Crystal	Symmetry	Case	Theory	Remark	Result	lab value
TiO2(B)	C2/m	-	rigid-ion Morse (force field)	doubtful: it relaxed to a cell whose proportions differ from the given one's by over 8%	cell volume per atom 12.3 Å^3/atom	TiO2 (P42/mnm): volume = 10.39 Å³/atom (diffraction)
Ti2PtNiAl2	P-6m2, no. 187	-	RPA@r²SCAN	-	ΔH_f -0.69 eV per atom	-
Pb3HgSe2Te2	R-3m, no. 166	-	PET-OMAD-S (machine-learned potential)	without LO-TO splitting	highest Γ-point phonon frequency 132 1/cm	-
Lu2ZnIn	I4/mmm, no. 139	-	HSE06	-	electronic density of states near the Fermi level (within about 0.4 eV) 0.479 states/eV per atom; maximum zone-centre vibrational frequency of the computational cell 162.4 1/cm	-
monoclinic Y2O3	C2/m	+2.25% uniaxial strain along [100]	PBEsol	-	theoretical minimum vertical band gap 4.170 eV	unstrained Y2O3 (Ia-3): band gap = 5.6 eV (approximate)
MgMnAl	Pmmm, no. 47	-	N12	-	magnetic moment 0.62 μB per atom	-
WAl	P-6m2, no. 187	keeping the TiAl lattice	LDA	-	theoretical electronic band gap 0.00 eV	-
TaNbMo2P4	Pmm2, no. 25	-	r2SCAN	-	electron-phonon coupling constant λ 0.273; electron mean free path (EMFP) at room temperature 8.749 nm	-
Hf2Zr3N4	P-3m1, no. 164	-	OFR2	-	ΔH_f -1.80 eV per atom	-
Zr3PbO8	P-43m, no. 215	-	r2SCAN	-	ΔH_f -3.00 eV per atom	-
RuPtO4	Cmmm, no. 65	(001) biaxial strain, ε = -2.4%	PBEsol+DMFT	-	theoretical electronic band gap 0.00 eV	-
ZrCdGa2	P4/mmm	-	PBEsol	-	ΔH_f -0.44 eV per atom	-